DFT results

Nb6AgHg3 in Amm2 / PET-OMat-S (machine-learned potential) / average volume per atom: 19.3 Å³ per atom
L12 Rh$_3$Ti, +3.6% biaxial strain in the (110) plane / HSE (remark: doubtful: the k-mesh, or the interpolation on it, may be too coarse) / density of states within about 0.2 eV of the Fermi energy: 0.592 states/eV per atom
MnBGe in P21/m, on the lattice of MnBSi / r²SCAN / density of states within about 0.2 eV of the Fermi energy: 0.170 states/eV per atom
Zr4N2O5 in I4cm, +2% biaxial strain in the (110) plane / GGA-PBEsol (remark: without LO-TO splitting) / ω$_{max}$(Γ): 736 cm⁻¹
NbCuO$_3$ in C2/m, No. 12, +4.5% uniaxial strain along [100] / DFT-LDA / calculated bandgap: 1.21 eV [measured: unstrained NbCuO3 (C2/m): band gap 2.0 eV]
NbLaSr$_2$O$_6$ in C2/m, No. 12 / revTPSS / calculated minimum vertical band gap: 3.462 eV
MnCs$_2$F$_5$ in P4/mmm, No. 123, +1% biaxial strain in the (001) plane / B1WC (remark: not the ground state; doubtful) / calculated bandgap: 2.59 eV
Ir$_4$Fe$_{11}$Mn in Pm-3m, No. 221 / GGA-PBEsol / density of states within about 0.4 eV of the Fermi energy: 1.001 states/eV per atom / spin polarization ratio near the Fermi energy: 8.15 % / maximum local spin moment: 2.574 μ_B
Ga2TeSe in Ima2 / HSE / longest center-to-vertex distance in the Se coordination polyhedron: 2.431 angstrom
CrCuIn$_2$S$_4$ in Amm2, No. 38 / MACE-MPA-0 (machine-learned potential) / formation energy per atom: -0.40 eV/atom
triclinic WCuO$_4$, +2% uniaxial strain along [001] / PET-OMAD-S (machine-learned potential) / average volume per atom: 11.2 Å³ per atom [measured: unstrained WCuO4 (P-1): volume 11.02 Å³/atom (diffraction)]
Hf2ZrTiO8 in P-42m / LAK / average volume per atom: 11.0 Å³ per atom
Cs2InCrBr6 in Fm-3m / r²SCAN+rVV10 (remark: not the ground state; doubtful: it includes the strain energy of another functional's geometry) / formation energy per atom: -1.61 eV/atom
CuMg$_3$O$_4$ in Cmmm, No. 65 / GGA-PBEsol / lowest zone-centre optic mode frequency (negative when imaginary): 136.3 cm⁻¹
TaMo$_2$WO$_8$ in P2/m, No. 10 / GGA-PBEsol / average volume per atom: 11.1 Å³ per atom
IrPd$_3$Ge$_4$ in C2/m, No. 12 / HSE12s / average volume per atom: 16.2 Å³ per atom
Au$_2$GeSe$_3$ in Imm2, No. 44 / GGA-PBEsol / density of states within about 0.2 eV of the Fermi energy: 0.287 states/eV per atom
C$_6$H$_2$Cl$_2$O$_4$ in P2$_1$/c, No. 14, at 3 GPa / PET-OMat-S+D3(BJ) (machine-learned potential) / average volume per atom: 10.7 Å³ per atom [measured: C6H2Cl2O4 (P21/c) at ambient pressure: volume 12.31 Å³/atom (100 K, diffraction)]
CoIrLaO$_6$ in P312, No. 149 / optB88-vdW / density of states within about 0.2 eV of the Fermi energy: 0.506 states/eV per atom / spin polarization ratio near the Fermi energy: 9.47 % / maximum local spin moment: 0.961 μ_B
AgLi$_5$O$_4$ in C2/m, No. 12 / r²SCANh / calculated minimum vertical band gap: 2.601 eV / 50th-percentile optical transition energy: 5.591 eV
anti-Ruddlesden–Popper Ca$_4$As$_2$O in I4/mmm, No. 139 / MACE-MPA-0 (machine-learned potential) / modulus of rigidity (Hill average): 36.92 GPa / modulus of elasticity (Hill average): 91.00 GPa / Poisson's ratio (Voigt–Reuss–Hill average): 0.232 / v$_L$ (polycrystal): 5.643 km/s / transverse elastic wave velocity in the polycrystal: 3.332 km/s / elastic Debye temperature θ$_D$: 385.0 K
In$_5$Ni in Pmma, No. 51 / r²SCAN / a-axis length: 8.700 angstrom / lattice parameter b: 4.248 angstrom / length of lattice vector c: 7.256 angstrom / calculated density: 7.837 g/cm³ / mean nearest-neighbor separation: 2.737 angstrom / d$_{min}$(Ni–any atom): 2.595 angstrom
SnPb$_3$Cd$_2$S$_6$ in P3m1, No. 156 / PET-OMAD-S (machine-learned potential) / average volume per atom: 23.2 Å³ per atom
Fe6CoMn2Ni3 in P4mm, on the lattice of Fe6CoPt2Ni3 / r²SCAN / net magnetic moment μ: 2.32 μB per atom
ilmenite-type ZnSiO$_3$ in R-3, No. 148, +3.6% uniaxial strain along [0001], other dimensions held / GGA-PBEsol / strain energy: 9.895 meV/atom / tension-positive uniaxial stress: 9.617 GPa
SnZr$_2$SSe$_5$ in Cm, No. 8, +1.6% biaxial strain in the (001) plane, other dimensions held / HSE06+D3(BJ) / calculated bandgap: 0.51 eV
C$_{16}$F$_8$I$_2$ in P2$_1$/c, No. 14, at 2 GPa / r²SCAN+D3(BJ)-ATM / average volume per atom: 13.4 Å³ per atom [measured: C16F8I2 (P21/c) at ambient pressure: volume 15.33 Å³/atom (123 K, diffraction)]
Ni$_5$CrC$_2$N$_2$ in Cm, No. 8, at 3 GPa / r²SCAN / a-axis length: 9.513 angstrom / lattice parameter b: 2.702 angstrom / length of lattice vector c: 6.711 angstrom / calculated density: 7.676 g/cm³ / mean nearest-neighbor separation: 1.930 angstrom / shortest N–X distance (X in the first shell): 1.897 angstrom
InCuPd$_4$ in C2/m, No. 12 / PET-OMAD-S (machine-learned potential) / modulus of rigidity (Hill average): 47.20 GPa / modulus of elasticity (Hill average): 129.4 GPa / Poisson's ratio (Voigt–Reuss–Hill average): 0.370 / v$_L$ (polycrystal): 4.511 km/s / transverse elastic wave velocity in the polycrystal: 2.046 km/s / elastic Debye temperature θ$_D$: 279.5 K
CsICl6 in R-3 / mBJ / directionally averaged hole effective mass (harmonic mean): 2.788 m_0 / 50th-percentile optical transition energy: 5.308 eV
C$_6$H$_4$BrNO in P2$_1$, No. 4, at 3 GPa / r²SCAN+D3(BJ) (remark: doubtful: two programs disagree under rVV10) / length of lattice vector c: 11.22 angstrom [measured: C6H4BrNO (P21): a = 6.436, b = 3.837, c = 12.878 Å (single crystal, 100 K, single-crystal diffraction, on the paper's own axes)]
KIBr$_2$ in P6$_3$/mmc, No. 194 / GGA-PBEsol / directionally averaged hole effective mass (harmonic mean): 1.880 m_0 / elastic stiffness constant C$_{11}$: 8.52 GPa / elastic stiffness constant C$_{12}$: 6.35 GPa / elastic stiffness constant C$_{13}$: 8.59 GPa / elastic stiffness constant C$_{33}$: 21.78 GPa